DFT results

ordered La4N2S1.5Se1.5 (space group Pm, No. 6) was studied in PBE0@PBE, where its calculated smallest direct gap equals 3.118 eV. Within HSE, AuAlCr4S8 (space group F-43m, No. 216) (ferromagnetic order) is found to have a net magnetic moment of 0.9 μB/atom. Within rev-vdW-DF2, ordered ZnS0.5Te0.5 (space group P-4m2, No. 115) is found to have a hole mass (harmonic mean over directions) of 0.203 m_e. Within rVV10, In2NBr (space group P-6m2, No. 187) is found to have a formation energy of -0.1 eV/atom. MoReTe4 (space group P-6m2, No. 187) was studied in rVV10, where its lattice constant a equals 3.662 Å, its lattice constant c equals 13.86 Å, its density equals 8.175 g/cm³, its mean distance to the nearest neighbour equals 2.753 Å, its shortest distance from Mo to its first shell of neighbours equals 2.777 Å and its longest distance from Mo to its first shell of neighbours equals 2.777 Å. Within EAM (force field), WTa3 (space group P4/mmm) is found to have a shear modulus (Hill average) of 82.46 GPa, a Young's modulus (Hill average) of 219.6 GPa, an elastic constant C11 of 341.8 GPa, an elastic constant C12 of 137.5 GPa, an elastic constant C13 of 175.9 GPa and an elastic constant C33 of 291.0 GPa. Within PET-OMAD-S (machine-learned potential), Lu2GaScO6 (space group P-6m2, No. 187) (shear strain of +4.5% between the [11-20] and [1-100] directions) is found to have an energy relative to the unstrained cell of 3.001 meV/atom and a shear stress of 1.794 GPa. ZnCd2Hg3S3Te3 (space group Cm, No. 8) ((001) biaxial strain, ε = -0.5%) was studied in r²SCAN, where its lattice constant a equals 7.532 Å, its lattice constant b equals 13.06 Å, its lattice constant c equals 7.534 Å, its density equals 6.513 g/cm³, its mean distance to the nearest neighbour equals 2.537 Å and its shortest distance from Te to its first shell of neighbours equals 2.610 Å. Within SevenNet-l3i5 (machine-learned potential), K2S2O4ClF (space group Pm) is found to have a volume of 22 Å³/atom. HfLiTeSe (space group R3m) (at 8 GPa) was studied in GGA-PBEsol, where its lattice constant a equals 3.665 Å, its lattice constant c equals 19.61 Å, its density equals 8.561 g/cm³ and its mean distance to the nearest neighbour equals 2.597 Å. IrFe (space group R-3m, No. 166) was studied in r²SCAN, where its density of states within about 0.4 eV of the Fermi level equals 0.688 states/eV per atom and its largest spin moment on one atom equals 2.901 μB. Within WC, NbMo3Se8 (space group P-6m2, No. 187) is found to have a density of states within about 0.4 eV of the Fermi level of 0.217 states/eV per atom. InBiS2 (space group P3m1) was studied in GGA-PBE, where its lowest optical phonon at the zone centre (negative if imaginary) equals 35.07 cm⁻¹. GaAlBi2 (space group P-4m2) (on the lattice of GaAlSb2) was studied in r2SCAN+rVV10 (remark: doubtful), where its shear modulus (Hill average) equals 19.91 GPa, its Young's modulus (Hill average) equals 54.49 GPa, its elastic constant C11 equals 96.62 GPa, its elastic constant C12 equals 52.18 GPa, its elastic constant C13 equals 58.75 GPa and its elastic constant C33 equals 89.42 GPa. ScInN2 (space group P4/mmm) was studied in SevenNet-l3i5 (machine-learned potential), where its bulk modulus equals 177 GPa. Within PET-MAD-S 1.6+D3(BJ) (machine-learned potential), HfO2 (space group P42/nmc, No. 137) ((001) biaxial strain, ε = -2.4%) is found to have a volume of 11 Å³/atom. As measured, unstrained HfO2 (P21/c) has a volume of 11.53 Å³/atom (diffraction). Within r²SCAN, WNi2Al (space group Fm-3m, No. 225) is found to have a volume of 13 Å³/atom. Within PET-OMat-S+D3(BJ) (machine-learned potential), ScGa2Al2N5 (space group P-1) is found to have a formation energy of -1.0 eV/atom. Ta2MoOs (space group Fm-3m) was studied in SevenNet-l3i5 (machine-learned potential), where its volume equals 16 Å³/atom. MnNi6Al (space group P4/mmm) was studied in GGA-PBEsol, where its net magnetic moment equals 0.6 μB/atom. As measured, MnNi6Al (alloy, Pm-3m) has a saturation moment per atom of 0.4662 μB (vibrating sample magnetometer down to 4.2 K). Zn2SSe (space group P-4m2) (-0.5% uniaxial strain along [100]) was studied in PBE+D3(BJ), where its volume equals 21 Å³/atom. Within Stillinger-Weber (force field), a two-dimensional structure of WSeTe (uniaxial Δa/a_0 = +1% at fixed transverse dimensions, with a the shortest lattice vector) is found to have an energy relative to the unstrained cell of 1.115 meV/atom and a uniaxial stress, positive in tension of 1.046 N/m. Within GGA-PBE, a two-dimensional structure of ordered BiInSe0.5Te2.5 is found to have a calculated smallest direct gap of 0.632 eV. Within PBE+D3(BJ), 3R-InSe is found to have a calculated band gap of 0.3 eV. When it is measured, the band gap is 1.35 eV (layered bulk crystal, polytype not specified, optical transmission).